Computed values

| Compound | Space group | experiment | Functional | Result |
|---|---|---|---|---|
| inverse spinel Al2NiO4 | Imma, orthorhombic | Al2NiO4 (spinel, Fd-3m): density 4.52 g/cm³ (X-ray density) | r2SCAN+U | calculated density 4.51 g/cm3; formation energy with respect to competing phases 20 meV per atom |
| PF3·2HF | P1, triclinic | - | HSE06 | computed smallest direct band-gap energy E_g,dir 7.71 eV |
| Pt2MgSc | Fm-3m, cubic | - | r2SCAN | calculated density 11.45 g/cm3; formation energy with respect to competing phases 13 meV per atom; crystal binding energy relative to isolated atoms 5.40 eV/atom; N(E_F) 0.48 per eV per atom |
| Sn2Ti5Cu7Na14O28 | P2/m, monoclinic | - | r2SCAN+U | min. optical phonon freq. (Γ point) 50 cm-1 |
| (100)-oriented Al3ZnPd4 surface | I4/mmm, tetragonal | - | r2SCAN | surface formation energy 1.4 J/m² |
| CaGdTiTaO7 | Imma | - | r2SCAN | modulus of rigidity 107 GPa; E 267 GPa |
| SiS2 | Fdd2 | SiS2 (I-42d): volume 21.34 Å³/atom (diffraction) | r2SCAN+rVV10 | average volume per atom 24 A^3/atom |
| (211)-oriented Tc4MoSi3 surface | C2/m, monoclinic | - | r2SCAN | surface formation energy 2.3 J/m² |